Calculated properties

Rb2MnI5Br [I4mm, #107] was studied in HSE03, where its average volume per atom equals 40.3 Å^3/atom. Within PET-OMAD-S (machine-learned potential), titanium dioxide(B) (+1% uniaxial strain along [001]) is found to have an average volume per atom of 11.8 Å^3/atom. As measured, unstrained TiO2 (P42/mnm) has a volume of 10.41 Å³/atom (diffraction).